Calculated properties

rigid-ion Morse (force field) run on cubic BaO₆SrTi₂ (space group Fm3̄m), uniaxial [001] strain of +0.8% finished: energy relative to the unstrained cell = 0.362 meV/atom, uniaxial stress, positive in tension = 1.156 GPa
PBEsol run on MoS₄Se₂W₂, two-dimensional structure, strained +1% along both in-plane axes (remark: doubtful) finished: hole mass (harmonic mean over directions) = 0.475 m_e
PBE run on tetragonal Al₄Rh₃ (space group I4/mmm) finished: formation energy = -0.82 eV/atom
PBEsol run on wurtzite InSb (space group P63mc), -2% biaxial strain in the (0001) plane finished: volume = 33.5 Å³/atom [observed: unstrained InSb (F-43m): volume = 33.98 Å³/atom (diffraction)]
GFN1-xTB (tight binding) run on orthorhombic ordered W₀.₂₅Mo₀.₇₅S₂ (space group Imm2), +0.5% isotropic strain within the (010) plane (remark: doubtful: it relaxed to a cell whose proportions differ from the given one's by over 8%) finished: volume = 17.7 Å³/atom
PET-MAD-S 1.6 (machine-learned potential) run on rhombohedral C₅Nb₂Si₃ (space group R3m) finished: volume = 11.9 Å³/atom
PBEsol+D3 run on trigonal AsAuBrIn (space group P3m1) finished: density of states within about 0.2 eV of the Fermi level = 0.481 states/eV per atom, mean Fermi velocity = 3.511 10⁵ m/s
SCAN run on orthorhombic B₄MnNb (space group Pmmm) (remark: doubtful: it includes the strain energy of another functional's geometry) finished: formation energy = -0.44 eV/atom
LDA run on hexagonal MoN (space group P6₃mc), starting prototype: wurtzite (remark: doubtful: it includes the strain energy of another functional's geometry) finished: energy relative to the P63mc structure = 323.6 meV/atom
TPSS run on tetragonal H₂La (space group P4₂/mnm) (remark: doubtful: it includes the strain energy of another functional's geometry) finished: energy relative to the fluorite structure = 275.8 meV/atom
PBEsol run on Ge2SSe, sheet, on the lattice of Sn2SSe finished: electron affinity = 3.83 eV
PBEsol run on GaAlN2 (space group Pmc21), -1% uniaxial strain along [010] finished: electron effective mass = 0.25 m_e
PBEsol run on tetragonal CoFe₆Pt (space group P4/mmm) finished: magnetic moment = 2.25 μB/atom
r2SCAN+D4 run on zinc-blende CdTe (space group F-43m) finished: calculated smallest direct gap = 1.198 eV [observed: band gap = 1.44 eV (298 K)]
vdW-DF run on CaF2 (space group P4/mmm) finished: formation energy = -4.15 eV/atom [observed: CaF2 (Fm-3m): formation enthalpy = -1215 kJ/mol (298.15 K)]
PBE run on tetragonal O₆SrTi₂Zr (space group P4/mmm), at 16 gigapascals finished: density of states within about 0.2 eV of the Fermi level = 0.465 states/eV per atom, largest spin moment on one atom = 0.000 μB